Computed values

| formula | symmetry | case | method | remark | mean atomic volume [Å³ per atom] | measured |
|---|---|---|---|---|---|---|
| pyrochlore lead metastannate | - | under an applied pressure of 2 GPa | PET-MAD-S 1.6 (machine-learned potential) | - | 14.8 | PbSnO3 (Fd-3m) at ambient pressure: volume 15.39 Å³/atom (diffraction) |
| yttrium oxide (Y2O3) | Pbcn | - | PBEsol | - | 13.8 | Y2O3 (Ia-3): volume 14.81 Å³/atom (diffraction) |
| C8H10 | Pbca | -3% biaxial strain in the (100) plane | PET-OMat-S+D3(BJ) (machine-learned potential) | - | 9.2 | unstrained C8H10 (Pbca): volume 9.77 Å³/atom (150 K, diffraction) |
| Zr3PtPdNiAl3 | P-62m | - | r2SCAN | - | 17.1 | - |
| NiPdZn10 | Imm2 | +2.25% uniaxial strain along [010] | HSE06 | - | 14.1 | - |
| C4H8N10O8 | P-1 | +0.8% biaxial strain in the (010) plane | r2SCAN+D3(BJ) | - | 9.5 | unstrained C4H8N10O8 (P-1): volume 9.79 Å³/atom (296 K, diffraction) |
| Ir8Ni3 | C2/m | at 5 GPa | PET-MAD-S 1.6 (machine-learned potential) | - | 13.1 | - |
| Mg4SeSTe2 | Ama2 | - | r2SCAN | - | 28.7 | - |
| Cu2ZnO4 | Fd-3m | - | PBEsol | - | 10.2 | - |
| ordered K0.5Na0.5NbSe3 | Pmm2 | - | PBEsol | - | 25.8 | - |
| Nb3Pb2 | P4/mbm | - | PET-OMat-S (machine-learned potential) | - | 21.4 | - |
| GeSi5 | P2/c | (001) plane strained biaxially by +2% | GFN1-xTB (tight binding) | - | 22.9 | - |
| C2H3P | Cmc21 | - | vdW-DF-C09 | - | 12.3 | - |
| BiV2F9 | P321 | - | PET-OMat-S (machine-learned potential) | doubtful: it relaxed to a cell whose proportions differ from the given one's by over 8% | 17.1 | - |
| Pt5Zn3 | Pbam | - | PBEsol | - | 14.3 | - |
| Rb3FeH6 | Fm-3m | - | BLYP | - | 17.2 | - |